How well do first-principles methods describe BaVS3 (C2221)?

Volume. Measurements give 21.73 Å³/atom (diffraction). Calculations give 22.06 Å³/atom with MACE-MPA-0 (machine-learned potential), 20.8 Å³/atom with DFT-PBEsol and 22.36 Å³/atom with DFT (r2SCAN).